Computed values

When wurtzite InP (space group P63mc) is calculated with GFN1-xTB (tight binding), the shear modulus (Hill average) is 25.56 GPa, the Young's modulus (Hill average) is 68.12 GPa, the elastic constant C11 is 103.5 GPa, the elastic constant C12 is 51.93 GPa, the elastic constant C13 is 43.20 GPa and the elastic constant C33 is 126.7 GPa. Experimentally, InP (F-43m) has a shear modulus of 34 GPa and a Young's modulus of 89 GPa.
We ran PET-MAD-S 1.6+D3(BJ) (machine-learned potential) on trigonal I3Sb (at p = 4 GPa) and found that its volume is 34 Å³ per atom. When I3Sb (R-3) at ambient pressure is measured, the volume is 42.20 Å³/atom (diffraction).
We ran DFT-r2SCAN on AlB2As3 (space group Cmc21) (at 16 GPa) and found that its volume is 15 Å³ per atom.
We ran r²SCAN+D3(BJ) on rock-salt LaTe (remark: doubtful: it includes the strain energy of another functional's geometry) and found that its formation energy is -1.8 eV per atom. In experiments on it, the formation enthalpy is -279.2 kJ/mol (298 K, Knudsen effusion mass spectrometry).
We ran DFT-PBEsol on As2In4PSb (space group Cm) and found that its volume is 29 Å³ per atom.
We ran PBE+D3(BJ) on ordered HfS0.25Se1.75 (space group Cm) (biaxial ε∥ = -1.2%, (100) plane) and found that its energy relative to the unstrained cell is 3.756 meV/atom and its mean in-plane stress, positive in tension is -1.822 GPa.
We ran optB86b-vdW on Cu2Ni6PdSn3 (space group P-3m1) (biaxial ε∥ = -4.5%, (0001) plane) and found that its density of states within about 0.4 eV of the Fermi level is 0.516 states/eV per atom.
When rutile O2Sn is calculated with DFT-PBE, the lattice constant a is 4.832 Å, the lattice constant c is 3.243 Å, the density is 6.612 g/cm³, the mean distance to the nearest neighbour is 2.092 Å, the shortest distance from Sn to its first shell of neighbours is 2.092 Å and the longest distance from Sn to its first shell of neighbours is 2.095 Å. In experiments on it, a = 4.74 Å and the density is 7 g/cm³ (cassiterite, synthetic).
When InGaSb2 (space group P3m1) is calculated with DFT (LDA), the elastic constant C44 is 21.92 GPa.
We ran PET-OMAD-S (machine-learned potential) on a sheet of InSe (+2.4% uniaxial strain in its plane, at right angles to a shortest lattice vector) and found that its energy relative to the unstrained cell is 2.802 meV/atom and its uniaxial stress, positive in tension is 1.071 N/m.
When In3Al3N5P (space group P3m1) is calculated with PET-MAD-S 1.6 (machine-learned potential) (remark: without LO-TO splitting), the highest zone-center phonon is 792 cm⁻¹.
We ran DFT-PBEsol on a two-dimensional crystal of HfS2 (biaxially strained in plane by -1.5%) and found that its energy relative to the unstrained cell is 5.497 meV/atom and its mean in-plane stress, positive in tension is -1.657 N/m.
When MnAu3B2C2 (space group P-6m2) (on the lattice of MnRh3B2C2) is calculated with DFT (LDA), the density of states within about 0.2 eV of the Fermi level is 0.420 states/eV per atom, the spin polarisation near the Fermi level is -8.76 % and the largest spin moment on one atom is 0.875 μB.
When CaF6Rb2Zn (space group P4/mmm) is calculated with DFT (LDA), the bulk modulus is 78 GPa.
We ran HSE06@PBE on a two-dimensional crystal of MoS2Te2W (biaxially strained in plane by +2%) and found that its theoretical smallest direct gap is 1.431 eV.
When spinel Al2CdO4 (under uniaxial strain of +0.8% in the [001] direction) is calculated with DFT-PBEsol, the lowest optical phonon at the zone centre (negative if imaginary) is 136.0 cm⁻¹, the mean electronic relative permittivity is 3.753, the long-wavelength refractive index (mean over directions) is 1.937 and the birefringence (extraordinary less ordinary index) is 0.005.
When Sb2S3 (space group Pnma) (-0.75% uniaxial strain along [010]) is calculated with PBE0, the theoretical smallest direct gap is 2.438 eV. In the lab, unstrained Sb2S3 (Pnma) shows a smallest direct gap of 1.72 eV (single crystal, direct, optical absorption).
When ordered Si0.5Sn0.5 (space group P3m1) is calculated with GFN1-xTB (tight binding), the volume is 27 Å³ per atom.
When Bi2LiPPt4 (space group P4/mmm) is calculated with MACE-MPA-0 (machine-learned potential), the lowest optical phonon at the zone centre (negative if imaginary) is -55.00 cm⁻¹.
When a two-dimensional crystal of MoReS2Te2 (uniaxial ε = +2.4% along the shortest lattice translation) is calculated with DFT-r2SCAN (remark: doubtful), the work function is 3.7 eV.
When Ruddlesden-Popper Ba2S4Zr (biaxial ε∥ = +1%, (001) plane) is calculated with PET-OMAD-S (machine-learned potential) (remark: without LO-TO splitting), the highest zone-center phonon is 343 cm⁻¹.
We ran DFT-PBEsol on LiO13Ti8 (space group R-3) (at p = 4 GPa) and found that its theoretical band gap is 0.0 eV.
We ran DFT (LDA) on a two-dimensional crystal of MoTe2 and found that its theoretical smallest direct gap is 1.210 eV.
When Li2NbO6Ta (space group C2) (under uniaxial strain of +1% in the [010] direction) is calculated with DFT-PBE, the lattice constant a is 5.082 Å, the lattice constant b is 9.820 Å, the lattice constant c is 5.145 Å, the density is 5.039 g/cm³, the mean distance to the nearest neighbour is 1.982 Å and the shortest distance from Li to its first shell of neighbours is 2.049 Å.